- Ba4Ag3Ge20 [Pm-3n]: B3LYP cell length a 11.112 angstrom; vs observed: a = 10.847 Å (clathrate type I, 298 K)
- orthorhombic OsB2 [Pmmn]: HSEsol volume 9 Å3/atom; vs observed: volume = 9.18 Å³/atom (diffraction)
- MnPS3 [C2/m]: HSE06 volume 23 Å3/atom
- orthorhombic KNb3O8 [Cmcm]: HSE06 cell length a 3.783 angstrom, b-axis length 21.479 angstrom, lattice constant c 8.971 angstrom; vs observed: a = 3.799, b = 21.16, c = 8.903 Å (diffraction, on the paper's own axes)
- half-Heusler HfCoSb: B3LYP shear modulus (isotropic average) 82.8 GPa, effective isotropic Young modulus Y 208 GPa, aggregate Poisson's ratio 0.255, second-order elastic constant C11 272 GPa, second-order elastic constant C12 75.8 GPa, second-order elastic constant C13 75.8 GPa; vs observed: Young's modulus = 192 GPa (half-Heusler, polycrystal, spark plasma sintered, PEM)
- wurtzite ZnO, at the r2SCAN geometry: HISS computed Eg 3.5 eV; vs observed: band gap = 3.2 eV (300 K)
- CsCl-type CsAu [Pm-3m]: PBE cell length a 4.372 angstrom; vs observed: a = 4.263 Å (X-ray diffraction)
- monoclinic In6S7 [P21/m], at the r2SCAN geometry: HSE06 computed Eg 0.8 eV; vs observed: band gap = 0.64 eV (single crystal, electrical conductivity and Hall coefficient against temperature)
- ZrNiSn half-Heusler: r2SCAN+rVV10 second-order elastic constant C33 264 GPa, second-order elastic constant C44 74.9 GPa, second-order elastic constant C66 74.9 GPa
- cubic Ru2VGe [Fm-3m]: optB88-vdW volume 14 Å3/atom
- hauerite (MnS2): vdW-DF-cx Mn spin magnetic moment ms 1.04 μ_B; vs observed: ordered moment = 5 μB (for Mn, 4.2 K)
- tetragonal Zn3As2 [P42/nmc], at the r2SCAN geometry: r2SCAN0 computed Eg 1.5 eV; vs observed: Zn3As2 (α): band gap = 0.93 eV (298 K)
- Rh2O3 [R-3c]: RPBE cell length a 5.214 angstrom, lattice constant c 14.162 angstrom; vs observed: a = 5.11, c = 13.82 Å (corundum type)
- tetragonal Cs2Ag2TiS4 [P42/mcm]: HSE06 computed minimum vertical gap between the valence and conduction bands 2.99 eV
- CaCu5-type LaNi5 [P6/mmm]: vdW-DF-cx cell length a 4.930 angstrom, lattice constant c 3.931 angstrom; vs observed: a = 5.008, c = 3.983 Å (diffraction)
- double perovskite Ba2NiWO6: HSEsol θD 457 K